Simulation summary

crystal; space group; system; method; remark; result; observed
Cr1 Mo2 O6 V1; No. 146; -; MS1; -; density of states within about 0.2 eV of the Fermi level 0.436 states/eV per atom; -
Cd1 Hg1 S3 Se1 Zn2; No. 6; (001) plane strained biaxially by +2.4%; evGW0@r2SCAN; -; calculated smallest direct gap 1.568 eV; -
CuAgB2Se4; P-1; -; GGA-PBEsol; -; formation energy -0.1 eV per atom; -
Ag1 Au1 Ca1 Mg1; No. 216; -; HSE06 hybrid DFT; -; formation energy -0.4 eV per atom; -
Bi1 La1 Rb2 S4; No. 10; -; SG4; -; hole mass (harmonic mean over directions) 0.693 m_e; -
Ag2 Pd1 Zr1; No. 139; -; DFT-LDA; -; lowest optical phonon at the zone centre (negative if imaginary) 126.0 cm⁻¹; -
perovskite strontium ferrate(IV); -; (110) plane strained biaxially by +1.5%; r2SCAN meta-GGA; -; volume 11 Å³ per atom; -
Al2 Mg1 Se4; No. 111; -; PET-MAD-S 1.6+D3(BJ) (machine-learned potential); -; "shear modulus (Hill average) 23.97 GPa; Young's modulus (Hill average) 61.19 GPa; elastic constant C11 68.42 GPa; elastic constant C12 46.92 GPa; elastic constant C13 30.39 GPa; elastic constant C33 62.54 GPa"; -
Co2 Ni1 Ru1 Si8; No. 123; -; GFN1-xTB (tight binding); doubtful: it relaxed to a cell whose proportions differ from the given one's by over 8%; bulk modulus 132 GPa; -
S1 Zr2; No. 194; -; GFN1-xTB (tight binding); -; volume 25 Å³ per atom; -
InTaO4; Cmmm; -; DFT-LDA; -; volume 12 Å³ per atom; InTaO4 (P2/c): volume = 11.98 Å³/atom (diffraction)
Cu3 Mg2 Sb1; No. 164; -; HISS+SOC; -; density of states within about 0.2 eV of the Fermi level 0.218 states/eV per atom; -
h-boron nitride; -; uniaxially strained by -1.5% along [1-100]; DFT-LDA; -; lowest optical phonon at the zone centre (negative if imaginary) 56.15 cm⁻¹; -
Al1 O6 Sc1 Sr2; No. 225; -; r2SCAN meta-GGA; -; "density 4.634 g/cm³; mean distance to the nearest neighbour 2.079 Å; lattice constant a 7.894 Å; mean distance from the Sc site to its 6 nearest neighbours 2.071 Å"; -
Hg1 Pb1 S3 Te2 Zn3; No. 8; in the unit cell of CdHgZn3S3Te2; HSE06 hybrid DFT; -; "mean distance to the nearest neighbour 2.445 Å; mean distance from the Pb site to its 4 nearest neighbours 2.913 Å"; -
Au1 Bi1 O6 Sr2; No. 12; +1.6% equibiaxial strain in (010), other strain components zero; MACE-MPA-0+D3(BJ) (machine-learned potential); -; "energy relative to the unstrained cell 4.721 meV/atom; mean in-plane stress, positive in tension 2.978 GPa"; -
Cs1 In1 O4 Rb1 Sc1; No. 10; -; r2SCAN+D3(BJ); -; volume 16 Å³ per atom; -
germanium disulfide (GeS2); No. 122; +2.4% equibiaxial strain in (110), other strain components zero; HISS; without LO-TO splitting; highest zone-center phonon frequency 420 cm⁻¹; -
aluminum nitride (AlN); No. 216; uniaxially strained by -2% along [110]; GGA-PBEsol; -; "lowest optical phonon at the zone centre (negative if imaginary) 652.1 cm⁻¹; mean electronic relative permittivity 4.638; long-wavelength refractive index (mean over directions) 2.154"; "unstrained AlN (P63mc): refractive index = 2.15 (infrared); unstrained AlN (zinc blende, F-43m): electronic permittivity = 4.2"
CsCl-type RuSi; Pm-3m; -1.2% uniaxial strain along [111]; HSE06 hybrid DFT; -; calculated band gap 0.0 eV; unstrained RuSi (P213): band gap = 0.26 eV (electrical transport)
Cu1 O2 Zn1; No. 123; -; DFT-LDA; -; density of states within about 0.4 eV of the Fermi level 0.360 states/eV per atom; -
Ag3 Ni3 Sn2; No. 187; -; HSE06 hybrid DFT; -; volume 16 Å³ per atom; -
Al2 Cu1 Ta1; No. 123; -; DFT-LDA; -; volume 14 Å³ per atom; -
barium hexafluoronickelate(IV) (BaNiF6); No. 166; uniaxially strained by +2% along [1-100]; WC; -; calculated smallest direct gap 1.468 eV; -
Al4 Ir1 Ni2 Ru1; No. 25; -; HSE06 hybrid DFT; -; calculated band gap 0.0 eV; -
Ag1 Au1 Sb1; No. 129; -; r2SCAN meta-GGA; -; calculated band gap 0.0 eV; -
Cd1 O6 Sn2 Sr1; No. 146; -; r2SCAN+D3(BJ); -; hole mass (harmonic mean over directions) 2.131 m_e; -
ilmenite-type lithium tantalate; No. 148; -; GGA-PBEsol; -; formation energy -2.7 eV per atom; LiTaO3 (hexagonal, R3c): formation enthalpy = -1419.2 kJ/mol (298 K)
Fe1 Rh1 Zr2; No. 123; -; DFT-LDA; doubtful: it includes the strain energy of another functional's geometry; formation energy -0.5 eV per atom; -
vanadium disilicide (VSi2); No. 63; -; r2SCAN meta-GGA; -; "density 4.598 g/cm³; mean distance to the nearest neighbour 2.446 Å; lattice constant a 3.382 Å; lattice constant b 12.96 Å; lattice constant c 3.531 Å; mean distance from the V site to its 10 nearest neighbours 2.572 Å"; VSi2 (hexagonal, P6222): density = 4.7 g/cm³
Be1 Bi2 Si1; No. 122; -; HSE06 hybrid DFT; -; formation energy 0.3 eV per atom; -
Hg3 S5 Se1 Zn3; No. 156; -; PET-OMAD-S (machine-learned potential); -; volume 23 Å³ per atom; -